Calculated properties

Pb2AlNbO6 [Fm-3m]
functional: optB88-vdW
lowest ω_opt(Γ) (< 0 if imaginary): 41.16 cm^-1

K₂MgS₄Sn [P4̄2m], using the MgAg₂SnS₄ cell parameters
functional: LDA
calculated energy band gap: 1.5 eV

Br₄Li₂Mg [Cmmm], uniaxial strain ∥ [010]: +1.6%
functional: HSE06
calculated energy band gap: 5.8 eV

BGeLiO₄ [I4̄], (110)-plane biaxial strain: -0.5%
functional: PET-MAD-S 1.6 (machine-learned potential)
volume per atom: 10 Å^3/atom
expt.: unstrained BGeLiO4 (I-4): volume 9.99 Å³/atom (diffraction)

Pd4InSn2Sb [Pmm2], on the lattice of Ni4InSn2Sb
functional: PBEsol
electronic DOS in a window of about ±0.2 eV centered on the Fermi energy: 0.349 states/eV per atom
G_VRH: 42.93 GPa
Young's modulus E in the Hill approximation: 121.7 GPa
Poisson's ratio (Voigt–Reuss–Hill average): 0.417
v_L (polycrystal): 5.087 km s⁻¹
transverse wave speed c_T in a polycrystalline solid: 1.916 km s⁻¹

C7H4Cl2O [P21], +3% biaxial strain in the (001) plane
functional: rVV10
volume per atom: 12 Å^3/atom
expt.: unstrained C7H4Cl2O (P21): volume 12.56 Å³/atom (120 K, diffraction)

AuNiPd₄Sn₂ [Pmmm], using the Pd₄NiCuSn₂ cell parameters
functional: HSE06
calculated energy band gap: 0.0 eV

AlCo₄GeTi₂ [P4/mmm]
functional: PBEsol
R at 589 nm: 55.27 %
n at 589 nm: 5.068
extinction coefficient at 589 nm: 2.916
n at 193 nm: 1.641
extinction coefficient at 193 nm: 2.172

Lu4P3Bi [Pm-3m]
functional: MACE-MPA-0 (machine-learned potential)
volume per atom: 23 Å^3/atom

CS2 [P42/mnm]
functional: r2SCAN+D3(BJ)
elastic modulus C33: 8.97 GPa
elastic modulus C44: 3.58 GPa
Poisson's ratio (Voigt–Reuss–Hill average): 0.338

Cl₆GaRu [R3̄], (0001)-plane biaxial strain: +3%
functional: PBEsol
electronic DOS in a window of about ±0.2 eV centered on the Fermi energy: 0.539 states/eV per atom
degree of spin polarisation around E_F: -60.96 %
maximum atom-resolved spin moment: 0.631 μ_B
energy difference ΔE with respect to the unstrained lattice: 6.332 meV/atom
avg. in-plane stress (+ = tension): 1.558 GPa

pyrite-type GeN₂, (001)-plane biaxial strain: +1%, cell clamped out of plane
functional: r2SCAN
calculated E_g^dir: 3.139 eV

Ca4Au4AsPBi2 [P3m1], on the lattice of Sr4Au4AsPBi2
functional: PBEsol
electronic DOS in a window of about ±0.4 eV centered on the Fermi energy: 0.332 states/eV per atom

FeMn [Pm3̄m]
functional: LDA
remark: doubtful: it includes the strain energy of another functional's geometry
energy relative to the CuPt-type phase: 160.2 meV/atom

HfPt₂Se₆ [C2/m]
functional: r2SCAN
remark: doubtful: it includes the strain energy of another functional's geometry
formation energy from the elements: -0.8 eV atom⁻¹

GaNi₆Si [P4/mmm]
functional: PBEsol
mass density: 8.751 g/cm³
mean nearest-neighbour (NN) spacing: 2.442 Å
lattice parameter a: 3.496 Å
unit-cell edge length c: 6.986 Å
average nearest-neighbor distance at the 12-coordinate Ga site: 2.498 Å

CSe₂ [P4₂/mnm], pressurized to 2 GPa
functional: LDA+SOC
remark: doubtful
harmonic mean of the directional hole effective masses: 0.567 m₀

MoSnTi₂ [P4₂/mmc]
functional: r2SCAN
formation energy from the elements: -0.2 eV atom⁻¹

MoNbSe₄ [P3̄m1]
functional: PET-OMat-S (machine-learned potential)
remark: doubtful: it includes the strain energy of another functional's geometry
formation energy from the elements: -0.7 eV atom⁻¹

As₂La₄SSe₂ [C2/m], uniaxial strain ∥ [010]: -1%
functional: HSE06
calculated energy band gap: 0.0 eV

InLa₂O₂ [I4/mmm], (001)-plane biaxial strain: -0.8%
functional: PET-OMAD-S (machine-learned potential)
volume per atom: 23 Å^3/atom

AsInNa [C2/m]
functional: r2SCAN
calculated E_g^dir: 0.685 eV

Al₂La₄O [I4/mmm], under +2.4% shear between [110] and [001]
functional: HSE06
electronic DOS in a window of about ±0.2 eV centered on the Fermi energy: 0.513 states/eV per atom
energy difference ΔE with respect to the unstrained lattice: 0.936 meV/atom
shear stress τ: 0.411 GPa

Ag₂Co₂In₃Sb₃ [P3m1], pressurized to 4 GPa
functional: PBEsol
volume per atom: 20 Å^3/atom